[r²SCAN+D3(BJ)] AcHgO6I (P312), +3% biaxial strain in the (0001) plane: V/N = 16 Å^3/atom
[PET-OMAD-S (machine-learned potential)] Y4SbAs3 (Pm-3m): V/N = 25 Å^3/atom
[LDA] SiSeH2 (Cm): V/N = 18 Å^3/atom
[r²SCAN] Mg2GeSiP4 (I-4): V/N = 21 Å^3/atom
[HSE06] AlRuMg (Pmmm): V/N = 18 Å^3/atom
[HISS] NbPS (Immm): V/N = 16 Å^3/atom; vs expt.: volume = 16.08 Å³/atom (diffraction)
[SevenNet-l3i5 (machine-learned potential)] CdMg3O4 (P-6m2): V/N = 13 Å^3/atom
[r²SCAN] Mo2SrSi2C (P4/mmm): V/N = 17 Å^3/atom
[PET-OMAD-S+D3(BJ) (machine-learned potential)] K3TeF (Pm-3m): V/N = 27 Å^3/atom
[r²SCAN] Pd5Sr (P6/mmm): V/N = 19 Å^3/atom; vs expt.: volume = 18.66 Å³/atom (diffraction)
[optPBE-vdW] CdPt2Ru (P4/mmm): V/N = 16 Å^3/atom
[MACE-MPA-0 (machine-learned potential)] AgNa2AsO4 (I-4): V/N = 15 Å^3/atom
[LDA+U] TiSe2 (titanium diselenide) (P42/mnm): V/N = 22 Å^3/atom; vs expt.: TiSe2 (P-3m1): volume = 21.60 Å³/atom (diffraction)
[LDA] GaCdAsS (R3m), (0001) plane strained biaxially by -1%: V/N = 23 Å^3/atom
[r²SCAN+rVV10] CdSbP (P3m1): V/N = 23 Å^3/atom
[PET-MAD-S 1.6 (machine-learned potential)] Ge2Si (Imm2): V/N = 22 Å^3/atom